In experiments on unstrained PdSe2 (Pbca), the volume is 21.20 Å³/atom (diffraction). PdSe2 [P21/c] (-3% biaxial strain in the (010) plane) was studied in optB88-vdW, where its volume equals 21.4 Å³ per atom.
V<sub>2</sub>Ta<sub>4</sub>C<sub>3</sub>N<sub>3</sub> [P3m1, no. 156] was studied in MS-PBEl, where its volume equals 10.4 Å³ per atom.
Within r2SCAN+D3(BJ), Sc2CI2 [P-3m1] is found to have a volume of 23.1 Å³ per atom.
Within r2SCAN+D3(BJ), TiSn<sub>2</sub>NbSe<sub>8</sub> [P3m1, no. 156] ((0001) in-plane biaxial strain of -1%) is found to have a volume of 23.8 Å³ per atom.
MgSn2Se2Te [Fmm2] was studied in GGA-PBEsol, where its volume equals 26.2 Å³ per atom.
Within rev-vdW-DF2, ZnSnSSe [P6<sub>3</sub>mc, no. 186] is found to have a volume of 26.7 Å³ per atom.
Within PET-MAD-S 1.6 (machine-learned potential), Ta3W2Mo [Cmmm] (-1% biaxial strain in the (100) plane) is found to have a volume of 16.7 Å³ per atom.
Within SG4, Cs<sub>2</sub>SiS<sub>3</sub> [C2/m, no. 12] is found to have a volume of 33.1 Å³ per atom.
SiSSe [P2<sub>1</sub>/c, no. 14] was studied in PET-OMAD-S+D3(BJ) (machine-learned potential), where its volume equals 22.6 Å³ per atom.
Hf<sub>6</sub>PdSn [P3, no. 143] was studied in GGA-PBEsol, where its volume equals 20.1 Å³ per atom.
Within PET-OMAD-S (machine-learned potential), B<sub>3</sub>Sb<sub>2</sub>As [P3m1, no. 156] is found to have a volume of 16.4 Å³ per atom.
HgPb3Se2Te2 [Cmmm] (+1.2% biaxial strain in the (010) plane) was studied in r2SCAN meta-GGA, where its volume equals 31.5 Å³ per atom.
Within GGA-PBEsol, Pd<sub>4</sub>Pt<sub>4</sub>Si<sub>3</sub>Ge [I4mm, no. 107] is found to have a volume of 15.0 Å³ per atom.
Within GGA-PBEsol, Ti<sub>2</sub>V<sub>3</sub>Rh [R-3m, no. 166] is found to have a volume of 14.5 Å³ per atom.
Zr2AuGa3 [R-3m] was studied in GGA-PBEsol, where its volume equals 17.1 Å³ per atom.
When PdSn (Pnma) is measured, the volume is 18.74 Å³/atom (diffraction). Within GGA-PBEsol, PdSn [P2<sub>1</sub>/m, no. 11] is found to have a volume of 18.6 Å³ per atom.
BaCaPb<sub>4</sub> [Pnma, no. 62] ((010) in-plane biaxial strain of +4.5%) was studied in GGA-PBEsol, where its volume equals 34.2 Å³ per atom.
InAl5As3P3 [P3m1] (-1.5% uniaxial strain along [11-20]) was studied in HSE06 hybrid DFT, where its volume equals 22.3 Å³ per atom.
Within r2SCAN meta-GGA, Fe5Co6In [Immm] (+1.6% biaxial strain in the (001) plane) is found to have a volume of 12.3 Å³ per atom.
When MgCu2SiSe4 (Pmn21) is measured, the volume is 21.98 Å³/atom (293 K, diffraction). MgCu2SiSe4 [Pmn21] was studied in r2SCAN meta-GGA, where its volume equals 21.9 Å³ per atom.
Ta3Ir2PdGaAlIn [Pm] (+1.5% uniaxial strain along [001]) was studied in PET-OMat-S (machine-learned potential), where its volume equals 16.6 Å³ per atom.
Within r2SCAN meta-GGA, CoFe<sub>3</sub>N<sub>4</sub> [Fmm2, no. 42] is found to have a volume of 9.3 Å³ per atom.
In the lab, NiS2 (Pa-3) shows a volume of 15.24 Å³/atom (135 K, diffraction). Within HSE06+D3(BJ), nickel disulphide [P6<sub>3</sub>mc, no. 186] is found to have a volume of 15.3 Å³ per atom.
C<sub>18</sub>H<sub>8</sub>N<sub>4</sub>Te<sub>2</sub> [C2/m, no. 12] ((001) in-plane biaxial strain of -2%) was studied in r2SCAN+D3(BJ), where its volume equals 10.5 Å³ per atom.